First-principles data

According to r²SCAN, Hf4NbWAl6 [C2/m] (remark: without LO-TO splitting) has a highest zone-center phonon frequency of 328 cm⁻¹.

According to PBEsol, CdPt2Si2 [C2/m] has a formation energy of -0.53 eV per atom.

According to PBEsol, LuAu5 [F-43m] has a calculated band gap of 0.00 eV.

According to HSE06, MoCo [P4/mmm] (+2% biaxial strain in the (001) plane, other dimensions held) has a density of states within about 0.2 eV of the Fermi level of 0.422 states/eV per atom, a mean Fermi velocity of 8.207 10⁵ m/s, an energy relative to the unstrained cell of 21.20 meV/atom and a mean in-plane stress, positive in tension of 13.10 GPa.

According to r²SCAN, Ba5SSe4 [Immm] has a lowest optical phonon at the zone centre (negative if imaginary) of 51.43 cm⁻¹, a mean electronic relative permittivity of 4.682 and a long-wavelength refractive index (mean over directions) of 2.164.

At the PET-OMat-S (machine-learned potential) level, Ti4CoP [I422] (remark: without LO-TO splitting) shows a highest zone-center phonon frequency of 376 cm⁻¹.

At the MS-PBEl level, Ta2WMoP4 [P3m1] shows a density of states within about 0.2 eV of the Fermi level of 0.413 states/eV per atom.

According to PET-OMat-S (machine-learned potential), ZrRu4Zn2Ge [P4/mmm] has a bulk modulus of 187 GPa.

When AgInTe2 (I-42d) is measured, the highest zone-centre phonon is 168 cm⁻¹ (far-infrared reflectivity). According to PET-MAD-S 1.6 (machine-learned potential), chalcopyrite AgInTe2 (remark: without LO-TO splitting) has a highest zone-center phonon frequency of 160 cm⁻¹.

According to OFR2, WMoSn [I4/mmm] (pressurized to 3 GPa) has a volume of 18.2 Å³ per atom.

According to rVV10, V3MoSe2Te6 [P3m1] (at the lattice parameters of W3MoSe2Te6) has a density of states within about 0.4 eV of the Fermi level of 0.566 states/eV per atom, a spin polarisation near the Fermi level of -2.08 % and a largest spin moment on one atom of 1.073 μB.

According to AM05, Zr2AgAl [P4/mmm] has a volume of 18.8 Å³ per atom.

At the MACE-MPA-0 (machine-learned potential) level, NbMoN [P4/nmm] ((001) biaxial strain, ε = -1%) shows a volume of 12.3 Å³ per atom.

According to PBEsol+D3(BJ), CaMgSn [F-43m] has a calculated band gap of 0.61 eV.

At the OFR2 level, Co2Si3 [P-3m1] shows a volume of 11.6 Å³ per atom.

At the r2SCAN+SOC level, MgAgGaSe3 [Cm] shows a calculated band gap of 0.74 eV.